Simulation summary

Pb2NbO8Se2Cl (P2_1)
functional: HSE06, corrected for spin-orbit coupling
computed energy gap: 3.61 eV
experiment: Pb2NbO8Se2Cl (monoclinic): band gap = 3.67 eV

Au2Zr (I4/mmm)
functional: optB86b-vdW
V/N: 18.6 Å^3/atom

Os2La (P6_3/mmc)
functional: vdW-DF2
V/N: 21.1 Å^3/atom
experiment: Os2La (Fd-3m): volume = 19.29 Å³/atom (diffraction)

zinc-blende BP (F-43m)
functional: PET-OMATPES (a learned potential that was trained on r2SCAN), at its own relaxed structure and not DFT's
V/N: 11.6 Å^3/atom
experiment: volume = 11.77 Å³/atom (diffraction)

Pt (Fm-3m)
functional: DFT (r2SCAN)
total magnetic moment per atom: 0.00 Bohr magnetons per atom

beta-NaFeO2-type InLiS2
functional: DFT (PBE)
computed energy gap: 2.21 eV
experiment: band gap = 3.57 eV (orthorhombic, direct)

sulvanite NbCu3S4, on the r2SCAN structure
functional: LC-ωPBE
computed energy gap: 7.36 eV

Ba2V4Te3O18 (C2/c), on the r2SCAN structure
functional: DD-RSH-CAM with spin-orbit coupling
computed direct gap E_g^dir: 5.65 eV

α-KHF2 (I4/mcm)
functional: rVV10
a-axis lattice constant: 5.629 Å
lattice parameter c: 6.716 Å
experiment: a = 5.67, c = 6.81 Å (tetragonal)

L12 Rh3Ta (Pm-3m)
functional: DFT (r2SCAN)
a-axis lattice constant: 3.867 Å
experiment: a = 3.86 Å

orthorhombic Ta3N5
functional: r2SCAN+D3
remark: without LO-TO splitting
highest optical phonon frequency at Γ: 906 1/cm
experiment: Ta3N5 (orthorhombic Ta3N5, Cmcm): highest zone-centre phonon = 910 cm⁻¹ (film, 300 K, Raman spectroscopy)

α-ZrSi
functional: PET-OMATPES (a learned potential that was trained on r2SCAN), at its own relaxed structure and not DFT's
formation energy from the elements: -0.97 eV/atom
experiment: formation enthalpy = -37 kcal/mol (FeB type, 298 K)

InKSe2 (C2/c)
functional: AM05
formation energy from the elements: -0.89 eV/atom

full-Heusler GaFeCo2
functional: B3LYP
a-axis lattice constant: 5.757 Å
experiment: a = 5.737 Å (L2_1)

rock-salt EuS
functional: B3LYP
bulk modulus K: 48 GPa
experiment: bulk modulus = 61.5 GPa (NaCl-type (B1), X-ray diffraction under pressure)

antifluorite Na2S, on the r2SCAN structure
functional: RPA
bulk modulus K: 31 GPa
experiment: bulk modulus = 49.4 GPa (antifluorite, isothermal, literature value used as model input)

cubic perovskite TiBaO3
functional: DFT-LDA
a-axis lattice constant: 3.935 Å
experiment: a = 4.009 Å (cubic perovskite, above 125 C)

UB4 (P4/mbm)
functional: BEEF-vdW
remark: in its own antiferromagnetic order
total magnetic moment per atom: 0.00 Bohr magnetons per atom

MAX-phase V2GeC
functional: rVV10
V/N: 12.2 Å^3/atom

spinel LiTi2O4 (Fd-3m)
functional: DFT (r2SCAN)
a-axis lattice constant: 8.381 Å
experiment: a = 8.403 Å (normal spinel, powder x-ray diffraction)

C15 Pt2La
functional: revPBE
formation energy from the elements: -1.06 eV/atom

SnSr2S3F2 (Pnma)
functional: vdW-DF-cx
V/N: 20.5 Å^3/atom
experiment: volume = 20.79 Å³/atom (diffraction)

Li2WO6Te (P2_1/c)
functional: DFT (PBE)
formation energy from the elements: -1.88 eV/atom

SrNa2GeS4 (R3c)
functional: vdW-DF2
V/N: 24.9 Å^3/atom
experiment: volume = 23.15 Å³/atom (296 K, diffraction)